Calculated properties

[LDA] Zr2Fe3Ge in P63/mmc, -2.4% biaxial strain in the (0001) plane: density of states within about 0.4 eV of the Fermi energy = 0.790 states/eV per atom, degree of spin polarisation around EF = -11.79 %, largest local magnetic moment (spin contribution) = 1.328 μ_B, total energy per atom referenced to zero strain = 19.87 meV atom⁻¹, direction-averaged in-plane stress σip (positive for tension) = -9.907 GPa
[PBEsol0] SnF2 in P41212, +2% biaxial strain in the (110) plane, other dimensions held: calculated E_gap = 4.88 eV
[LDA] Cd3In2GeO8 in Cm, -3% uniaxial strain along [100]: volume per atom = 13.1 Å3/atom
[SevenNet-0+D3(BJ) (machine-learned potential)] Hf4N4SO in No. 8: lowest optical phonon frequency at Γ (imaginary shown as negative) = 64.37 cm⁻¹
[PBE] Bi2SeTe2, 2D sheet, +2% in-plane uniaxial strain perpendicular to the shortest lattice vector, other dimensions fixed: mh* (harmonic average over directions) = 0.526 m₀, total energy per atom referenced to zero strain = 2.153 meV atom⁻¹, uniaxial stress as force per unit width (positive for tension) = 1.073 N/m
[LDA (VWN)] InS, 2D sheet: calculated Eg^dir = 1.932 eV
[SCAN] In2AlSb3 in C2221 (remark: doubtful: it includes the strain energy of another functional's geometry): enthalpy of formation = -0.19 eV atom⁻¹
[PBEsol] wurtzite CdS in P63mc, +2% biaxial strain in the (10-10) plane (remark: without LO-TO splitting): highest optical phonon frequency at Γ = 287 cm⁻¹; vs measured: CdS (F-43m): highest zone-centre phonon 246 cm⁻¹ (film, 4.1 nm, 100 K, in situ resonant Raman)